CrAsS4 (C2/m), started as C2/m (form 1) / TASK / highest spin moment of any atom 3.271 μB
Sm2O2Se (P-3m1) / DFT (PBEsol) / highest spin moment of any atom 5.007 μB
SrIrPdO6 (P312) / HSE06 hybrid DFT / highest spin moment of any atom 1.543 μB
Y2ZnMnO6 (C2/m), spins ferromagnetic / HSE06 hybrid DFT / highest spin moment of any atom 2.926 μB
Rb2FeF5 (P4/mmm), +3% uniaxial strain along [001] / LDA+U / highest spin moment of any atom 4.293 μB [expt.: unstrained Rb2FeF5 (Pnma): ordered moment 3.5 μB (for Fe, extrapolated to 0 K)]
KUCuSe3 (Cmcm) / HSE06 hybrid DFT / highest spin moment of any atom 1.939 μB
BaRuO4 (I41/amd) / SCAN / highest spin moment of any atom 0.281 μB
CmCl3 (P63/m), +3.6% shear strain between [11-20] and [1-100] / mTASK / highest spin moment of any atom 7.506 μB
Ba2LaRhO6 (C2/m) / HSE06 hybrid DFT / highest spin moment of any atom 1.291 μB
TiVCr2N4 (P2/m) / HSE06 hybrid DFT (remark: doubtful) / highest spin moment of any atom 2.709 μB
GdInS2 (R-3m) / revPBE0 / highest spin moment of any atom 6.861 μB
Ba2Co3Sb2O2 (I4/mmm) / HSE06 hybrid DFT (remark: doubtful) / highest spin moment of any atom 2.683 μB
W3FeS4 (P-1) / r2SCAN+rVV10 / highest spin moment of any atom 3.336 μB
MnZrO3 (R3c) / r2SCAN meta-GGA / highest spin moment of any atom 4.465 μB
MoBr4 (C2/m) / optPBE-vdW / highest spin moment of any atom 0.754 μB
Sr5V5O14 (P-3m1) / PBE+U / highest spin moment of any atom 2.370 μB
CsVAs2O7 (C2), +3% biaxial strain in the (010) plane / DFT (PBEsol) / highest spin moment of any atom 1.391 μB / strain energy 5.245 meV/atom / mean in-plane stress σ_∥ (positive = tensile) 1.572 GPa
In2VF6 (C2/m), spins alternating (110) planes / r2SCAN meta-GGA / highest spin moment of any atom 1.091 μB
ReF6 (R-3), at 4 GPa / PBEsol+SOC / highest spin moment of any atom 0.686 μB / maximum magnitude of the site-projected orbital moment 0.398 μB
C10H24Cu2N4O8 (P-1), at 2 GPa / HSE06+D3(BJ) (remark: not the ground state) / highest spin moment of any atom 0.721 μB
Eu2H3Cl (P-3m1), +0.8% biaxial strain in the (0001) plane / LDA+U / highest spin moment of any atom 6.738 μB
MgVO3 (Cmcm), -3% biaxial strain in the (010) plane, other dimensions held / rSCAN / highest spin moment of any atom 1.010 μB / median energy of optical transitions 7.490 eV
double perovskite Ba2LuRuO6 / PBEsol+SOC / highest spin moment of any atom 1.824 μB / maximum magnitude of the site-projected orbital moment 0.044 μB [expt.: ordered moment 2.43 μB (powder, for Ru, 5 K, elastic neutron scattering)]
RbCuCrTe2 (I-4m2) / r2SCAN meta-GGA (remark: doubtful) / highest spin moment of any atom 3.853 μB